{"formula": "Zn3InAlO6", "sg": "R3m", "case": "+2% uniaxial strain along [0001]", "xc": "DFT (PBEsol)", "V/N [Å3/atom]": 11.5}
{"formula": "beta-chromium heminitride", "xc": "DFT (PBE)", "V/N [Å3/atom]": 9.7, "measured": "volume 9.97 Å³/atom (diffraction)"}
{"formula": "zinc-blende tin monocarbide", "xc": "PET-OMAD-S (machine-learned potential)", "V/N [Å3/atom]": 15.9}
{"formula": "rock-salt hafnium(III) nitride", "sg": "Fm-3m, #225", "xc": "r2SCAN meta-GGA", "V/N [Å3/atom]": 11.5, "measured": "volume 11.53 Å³/atom (diffraction)"}
{"formula": "ZrTi5N6", "sg": "C2/m, #12", "case": "+2% biaxial strain in the (001) plane", "xc": "DFT (PBE)", "V/N [Å3/atom]": 10.3}
{"formula": "Ta3Nb5N8", "sg": "P3m1, #156", "case": "+0.5% uniaxial strain along [0001]", "xc": "PET-OMAD-S (machine-learned potential)", "V/N [Å3/atom]": 10.7}
{"formula": "Na2TaNbO6", "sg": "P4/mmm, #123", "xc": "DFT (PBEsol)", "V/N [Å3/atom]": 12.3}
{"formula": "stishovite (SiO2)", "sg": "P42/mnm", "xc": "WC", "V/N [Å3/atom]": 7.9, "measured": "volume 7.75 Å³/atom (diffraction)"}
{"formula": "W2MoO9", "sg": "P4/mmm, #123", "xc": "DFT (PBE)", "V/N [Å3/atom]": 14.0}
{"formula": "GeSiO4", "sg": "Cc", "case": "-0.8% biaxial strain in the (001) plane", "xc": "DFT (PBE)", "V/N [Å3/atom]": 15.9}
{"formula": "Ge5SSeTe3", "sg": "Cm, #8", "case": "+3% uniaxial strain along [010]", "xc": "DFT-LDA", "V/N [Å3/atom]": 24.0}
{"formula": "trigonal dititanium carbide", "sg": "R-3m, #166", "xc": "r2SCAN meta-GGA", "V/N [Å3/atom]": 13.2}
{"formula": "LiCu7O4", "sg": "P2/m, #10", "xc": "MACE-MPA-0+D3(BJ) (machine-learned potential)", "V/N [Å3/atom]": 12.7}
{"formula": "Cr3Si-type V3Pt", "case": "+1.5% biaxial strain in the (110) plane", "xc": "MEAM (force field)", "V/N [Å3/atom]": 14.2, "measured": "unstrained V3Pt (Pm-3n): volume 13.89 Å³/atom (diffraction)"}
{"formula": "CsCuVN2", "sg": "P-4m2, #115", "xc": "PET-OMat-S (machine-learned potential)", "V/N [Å3/atom]": 17.5}
{"formula": "Cs4AlNbBr12", "sg": "R-3m, #166", "xc": "DFT (PBE)", "V/N [Å3/atom]": 39.1}
{"formula": "tetradymite-type Sb2SeTe2", "case": "-1% biaxial strain in the (0001) plane", "xc": "SevenNet-l3i5+D3(BJ) (machine-learned potential)", "V/N [Å3/atom]": 29.4, "measured": "unstrained Sb2SeTe2 (R-3m): volume 30.32 Å³/atom (302 K, diffraction)"}
{"formula": "rock-salt lithium chloride", "case": "+1% biaxial strain in the (110) plane", "xc": "DFT-LDA", "V/N [Å3/atom]": 15.5, "measured": "unstrained LiCl (Fm-3m): volume 17.00 Å³/atom (diffraction)"}
{"formula": "Sc2In", "sg": "P63/mmc", "case": "-0.5% biaxial strain in the (11-20) plane", "xc": "DFT (PBEsol)", "V/N [Å3/atom]": 22.2}
{"formula": "MgHfTiO5", "sg": "Amm2", "case": "-3% biaxial strain in the (100) plane", "xc": "DFT (PBEsol)", "V/N [Å3/atom]": 11.8}
{"formula": "KGe3P3", "sg": "Pmc21, #26", "case": "+2.4% biaxial strain in the (001) plane", "xc": "BLYP+D3", "V/N [Å3/atom]": 27.1}
{"formula": "InLiO", "sg": "P-42m, #111", "xc": "r2SCAN meta-GGA", "V/N [Å3/atom]": 16.4}
{"formula": "Pb4SnSe5", "sg": "I4/mmm, #139", "xc": "DFT (PBE)", "V/N [Å3/atom]": 29.6}
{"formula": "α-caesium lead chloride", "case": "-1.6% biaxial strain in the (111) plane", "xc": "DFT (PBEsol)", "V/N [Å3/atom]": 35.0, "measured": "unstrained CsPbCl3 (Pm-3m): volume 35.22 Å³/atom (diffraction)"}